Formula & Symmetry & System & Method & Result & expt. \\
\hline
AlBN$_2$ & R3m & at 5 GPa & DFT-LDA & computed E$_g$^dir 3.869 eV & - \\
LuIn$_3$ & Pm-3m & - & PET-OMAD-S (machine-learned potential) & average volume per atom 23.2 Å3/atom & volume 23.59 Å³/atom (diffraction) \\